Calculated properties

Formula  Symmetry  Functional  Remark  Result  expt.
MnF₄  No. 15  r²SCAN+U+rVV10  -  mh at 16° to the (100) plane normal 8.7 m_0; b-axis hole mass mh,b 18 m_0  -
ZnCoSi2O6  C2/c  r²SCAN+U  -  electron effective mass m* 46.00 m_0  -
Zr₂TaZn₆  No. 191  r2SCAN  -  principal component of the electric field gradient at the zirconium site -13.8 ×10²¹ V/m²; quadrupole asymmetry parameter for zirconium 0.00; absolute value of eQV_zz/h at the zirconium nucleus 58.9 MHz; highest pure quadrupole resonance frequency of zirconium 17.7 MHz; principal component of the electric field gradient at the tantalum site -38.3 ×10²¹ V/m²; quadrupole asymmetry parameter for tantalum 0.00  -
Rb₂Na(O₂)₄  No. 12  HSE06  -  largest unsigned sphere-projected magnetic moment among oxygen sites 0.46 μ_B  -
Sc₃P₂Se  No. 139  r2SCAN  -  C_abs/V of a small sphere in water (400–700 nm) 12 μm²/μm³; C_abs/V of a small sphere in water (700–1350 nm) 13 μm²/μm³  -
LaNb₂Ru₂  No. 139  r2SCAN  -  number of electrons in occupied 5d states per La atom 2.1; band center ε_5d − EF of occupied La states -2.00 eV; number of electrons in occupied 4f states per La atom 0.2; band center ε_4f − EF of occupied La states -1.68 eV; number of electrons in occupied 4d states per Nb atom 4.1; band center ε_4d − EF of occupied Nb states -2.31 eV  -
K₃Mg₂NiF₉  No. 164  r²SCAN+U  -  net spin moment 0.00 Bohr magnetons per atom  -
LiMgAlF6  P321  HSE06  -  calculated band gap Eg 10.38 eV  -
Li₄CrPu₃S₈  No. 166  r2SCAN  -  effective mass of holes in the a–b plane 35 m_0  -
C₆H₆F₄N₄O₈  No. 14  r²SCAN+rVV10  -  volume 9.8 Å³/atom  volume = 10.50 Å³/atom (293 K, diffraction)
Cu₃P₈S₆Cl₃  No. 62  r2SCAN  -  minimum P–S interatomic distance 2.08 Å; minimum Cu–P interatomic distance 2.21 Å; minimum Cu–Cl interatomic distance 2.29 Å  -
ZrFeCo  Imma  r2SCAN  -  formation enthalpy -0.21 eV/atom  -
La2Pt3As  Fmmm  r2SCAN  -  average Bader charge of La 1.73 e; average Bader charge of Pt -0.96 e; average Bader charge of As -0.57 e  -
NaHg₂I₅  No. 1  r²SCAN+rVV10  -  average Bader volume of Na 10.3 Å³; average Bader volume of Hg 28.4 Å³; average Bader volume of I 49.8 Å³  -
C₂H₈B₂F₆LiNO  No. 63  r²SCAN+rVV10  -  incompressibility 19 GPa  -
CoNi₂  No. 15  r²SCAN+SOC  -  spin magnetisation 1.21 T  -
PtP₂O₆  No. 53  r²SCAN+SOC  -  energy separation of the spin-split valence bands 0.00 meV; linear spin-splitting coefficient for holes 0.00 eV Å; conduction-electron spin splitting 0.00 meV; linear spin-splitting coefficient of the conduction band 0.00 eV Å  -
Cu₂TiSe₃  No. 12  r2SCAN  -  volume 19.5 Å³/atom  -
Ti₃Mo₂Si₃  No. 38  r2SCAN  -  number of electrons in occupied 3d states per Ti atom 3.0; band center ε_3d − EF of occupied Ti states -1.85 eV; number of electrons in occupied 4d states per Mo atom 5.4; band center ε_4d − EF of occupied Mo states -2.25 eV; number of electrons in occupied 3p states per Si atom 3.0; band center ε_3p − EF of occupied Si states -3.43 eV  -
CsNaTiS₃  No. 15  r²SCAN+rVV10  -  electron effective mass m* 1.10 m_0  -
CaAu₆In₅  No. 12  r2SCAN  -  N_3d(EF) of Ca in states/(eV·Ca atom) 0.33; N_5d(EF) of Au in states/(eV·Au atom) 0.073; N_5s(EF) of In in states/(eV·In atom) 0.12; N_5p(EF) of In in states/(eV·In atom) 0.47  -
OsSi₂  No. 64  r2SCAN  -  incompressibility 221 GPa  -
Zr₂Sb  No. 139  r2SCAN  -  product of resistivity and electron mean free path along the least favourable axis 31.2 ×10⁻¹⁶ Ω m²  -
AgPu(PO₄)₂  No. 2  r²SCAN+U  -  calculated smallest direct band-gap energy Eg,dir 1.00 eV; calculated Eg (with SOC) 0.92 eV  -
NaPrO2  I41/amd  r2SCAN  -  B/G ratio 2.12; speed of sound (longitudinal) 5.36 km/s; transverse wave speed cT 2.89 km/s; Debye-averaged speed of sound 3.22 km/s; characteristic Debye temperature Θ 381 K; amorphous limit of the lattice thermal conductivity 0.98 W m⁻¹ K⁻¹  -
PbV(OH)₂F₃  No. 2  r²SCAN+U+rVV10  -  energy above the ground-state hull 4 meV/atom; density ρ 5.66 g/cm³; formation energy with SOC -2.138 eV/atom  -
MnTeS4  P2/m  r²SCAN+rVV10  -  g(EF) 0.047 per eV per atom  -
Ba₂PbIrO₆  No. 12  r2SCAN  -  calculated band gap Eg 0.38 eV  -
CaY₃Mg₆  No. 11  r2SCAN  metallic, and in good metals electrons carry most of the heat  B/G ratio 1.68; speed of sound (longitudinal) 5.01 km/s; transverse wave speed cT 2.88 km/s; Debye-averaged speed of sound 3.20 km/s; characteristic Debye temperature Θ 317 K; amorphous limit of the lattice thermal conductivity 0.66 W m⁻¹ K⁻¹  -
Ti3Au4Al2  P-3m1  r2SCAN  -  real permittivity ε′ at 633 nm 1.3; imaginary part of the dielectric function at 633 nm 21  -
CaNiGe₃  No. 107  r2SCAN  -  unscreened Drude plasma energy 4.80 eV; minimum unscreened ħω_p over polarizations 4.24 eV; lowest-energy plasmon 15.47 eV; solar absorptance αs (opaque) 39 %; luminous transmittance T_lum for a 10 nm thin film 18 %; hyperbolic spectral bandwidth Δ(ħω) 0.00 eV  -
ErAsSe  No. 62  r2SCAN  -  volume 21.7 Å³/atom  -